DFT results

CuGaSeTe (#24), temperature: 300 | Boltzmann equation in PET-MAD, on a structure that the potential relaxed and DFT didn't | off-diagonal fraction κ$_{OD}$/κ$_{L}$ at 300 K (phonon Boltzmann transport, MLFF): 1.32 % | proportion of heat-carrying phonon scattering due to 4-phonon interactions at 300 K (Peierls-Boltzmann equation, machine-learning force field): 13.8 % | cutoff MFP giving half of the total lattice thermal conductivity at 300 K by the BTE with a machine-learned force field: 136.0 nm | a-axis lattice thermal conductivity at 300 K (BTE, machine-learned potential): 7.00 W m⁻¹ K⁻¹ | lattice thermal conductivity along the b axis at 300 K from the Boltzmann transport equation with a machine-learning potential: 7.15 W m⁻¹ K⁻¹ | κ$_{L}$ along c at 300 K (MLIP-BTE): 7.37 W m⁻¹ K⁻¹
ClCuO$_{2}$Sr$_{2}$ (#166) | r2SCAN | computed E$_{g}$: 2.9 eV
radium aluminum nitride (Ra$_{3}$Al$_{3}$N$_{5}$) (#15) | Boltzmann equation in r2SCAN | coherence fraction κ$_{C}$/(κ$_{P}$ + κ$_{C}$) at 300 K from r2SCAN BTE calculations: 19.91 % | r2SCAN average phonon linewidth-to-frequency ratio at 300 K: 1.6 %
AsS$_{2}$Y$_{4}$(023) slab (#63) | r2SCAN | WF: 3.2 eV
Gd-Pt compound GdPt$_{3}$ (#221), (110) surface | r2SCAN | WF: 4.2 eV
K$_{3}$O$_{6}$SbSr$_{2}$ (#12) | r2SCAN | magnetization M: 0.0 Bohr magnetons per atom
Fe-Co-Al compound FeCo$_{5}$Al$_{4}$ (#123) | r2SCAN | ω$_{p}$,mid/ω$_{p}$,max (principal values): 1 | flat-surface solar absorptance: 46 % | daylight transmittance at a film thickness of 200 nm: 0.00 % | localized surface plasmon resonance quality factor −ε$_{1}$/ε$_{2}$ at 555 nm: 0.00 | reflectance at 555 nm: 53 % | absolute reflectance anisotropy between polarizations at 555 nm: 2 points
C$_{4}$CaNi$_{3}$O$_{12}$ (#155) | r2SCAN+U | bulk modulus B$_{0}$: 129 GPa
strontium phosphide (Sr$_{3}$P$_{4}$) (#43) | strained cells' stresses (r2SCAN) | P-wave modulus (AMSET input): 84 GPa
titanium tin oxide (Ti$_{3}$SnO) (#221), (310) surface | r2SCAN | WF: 3.6 eV
potassium titanium tantalum oxide (KTiTaO$_{5}$) (#62) | HSE06, on the structure from r2SCANh | electronic contribution to the relative permittivity at the HSE06 level: 3.69
scandium nickel boride (Sc$_{2}$Ni$_{3}$B$_{6}$) (#65) | r2SCAN | theoretical density: 5.21 g/cm³ | ΔE vs. competing phases: 10 meV/atom | cohesive energy of the solid: 6.00 eV/atom | DOS at E$_{F}$: 0.40 per eV per atom
cadmium zinc sulfide (Cd$_{4}$ZnS$_{5}$) (#160) | HSE06+D3 | computed E$_{g}$: 2.3 eV
YCrO4F (P21/c) | r2SCAN+U | average volume per atom: 13 Å^3/atom
ZrSb (P213) | r2SCAN+rVV10 | theoretical density: 7.83 g/cm³ | ΔE vs. competing phases: -43 meV/atom | cohesive energy of the solid: 5.22 eV/atom | DOS at E$_{F}$: 0.43 per eV per atom
ZnSb$_{2}$O$_{6}$ (zinc antimonate) (#136) | r2SCAN with the gap of HSE06, with independent particles | largest principal refractive index in the long-wavelength limit: 2.02 | effective single-oscillator energy: 9.5 eV
beta-silicon nitride (#176) | r2SCAN | κ$_{lat}$ along the a axis at 300 K from the phonon Boltzmann equation in r2SCAN: 133.54 W m⁻¹ K⁻¹ | component of the lattice thermal conductivity tensor along b at 300 K (DFT-r2SCAN, BTE): 133.54 W m⁻¹ K⁻¹ | κ$_{L}$,c(300 K) from DFT (r2SCAN) + phonon BTE: 314.34 W m⁻¹ K⁻¹ | Λ$_{50}$ at 300 K (phonon BTE, r2SCAN): 236.3 nm | isotopically pure average lattice thermal conductivity at 300 K (r2SCAN, BTE): 204.05 W m⁻¹ K⁻¹ | four-phonon contribution to the total scattering rate of heat-carrying phonons at 300 K (BTE, r2SCAN): 1.8 % [experiment: thermal conductivity 69 W/(m K) (in the basal plane, 300 K), thermal conductivity 180 W/(m K) (β, along c, from thermal diffusivity)]
rubidium tin sulfide (Rb$_{2}$Sn$_{2}$S$_{3}$) (#14), temperature: 600, bands: hse06, carriers: holes, doping: 19 | phonons at Γ and the response to a field (r2SCAN+rVV10) | low-frequency dielectric constant used as input to AMSET: 10.3 | ħω_po: 19 meV
molybdenum nickel silicide (Mo$_{9}$NiSi$_{6}$) (#121) | r2SCAN+rVV10 | ω$_{p}$,mid/ω$_{p}$,max (principal values): 0.77 | flat-surface solar absorptance: 38 % | daylight transmittance at a film thickness of 10 nm: 19 % | localized surface plasmon resonance quality factor −ε$_{1}$/ε$_{2}$ at 633 nm: 0.11 | reflectance at 633 nm: 60 % | absolute reflectance anisotropy between polarizations at 633 nm: 2 points
SrMg2P2 (P-3m1) | a thermal average over PBEsol's bands (fitted to HSE06's, with spin-orbit coupling) | conductivity effective mass of holes from the HSE06 band structure: 0.801 m_e
C$_{2}$Ti$_{3}$Zn MAX phase | anisotropic Eliashberg theory in r2SCAN | T$_{c}$ (anisotropic Eliashberg, r2SCAN, any SOC correction included): 0.3 K
Ca-Pt-In compound CaPtIn$_{2}$ (#63), (010) surface | r2SCAN+rVV10 | surface formation energy: 1.0 J m⁻²
cobalt hydride (Co$_{6}$H) (#162) | r2SCAN | shear modulus: 108 GPa | modulus of elasticity: 278 GPa
SnSe2 (Fdd2) | r2SCAN | shear modulus: 7 GPa | modulus of elasticity: 17 GPa
V5InC2 (Immm) | r2SCAN | theoretical density: 6.80 g/cm³ | ΔE vs. competing phases: 113 meV/atom | cohesive energy of the solid: 5.46 eV/atom | DOS at E$_{F}$: 0.51 per eV per atom
Dy-Ru-Ga compound DyRuGa$_{3}$ (#221) | r2SCAN | energy width of the hyperbolic regime: 0.00 eV | chroma √(a*² + b*²): 4 | L* value: 78 | a* (+ red, − green): -2 | yellowness (b*): 3 | lowest of the three principal plasma energies: 3.52 eV
ScGa(BO3)2 (R-3) | HSE06 | HSE06 BTE lattice thermal conductivity κ$_{L}$ in the best-conducting direction at 300 K: 14.52 W m⁻¹ K⁻¹ | HSE06 isotope effect P = κ$_{pure}$/κ$_{nat}$ − 1 on the lattice thermal conductivity at 300 K: 1.53 %
scandium rhodium germanide (ScRh$_{6}$Ge$_{4}$) (#187), (10$\bar{1}$0) surface | r2SCAN | surface formation energy: 1.9 J m⁻²
sodium indium sulfide (NaInS$_{2}$) (#166) | r2SCAN | shear modulus: 33 GPa | modulus of elasticity: 82 GPa
Cu₂GaBS₄ (I4̄) | r2SCAN | bulk modulus B$_{0}$: 101 GPa
CaBe2Ge2-type Pd$_{2}$Sb$_{2}$Sr(100) slab | r2SCAN | surface formation energy: 0.7 J m⁻²
NaMgH$_{3}$ (sodium magnesium hydride) (#62) | the Bethe-Salpeter equation (on r2SCAN's bands) | lowest singlet exciton binding energy from the Bethe–Salpeter equation: 0.588 eV | splitting between the lowest singlet and the first non-dark singlet: 588 meV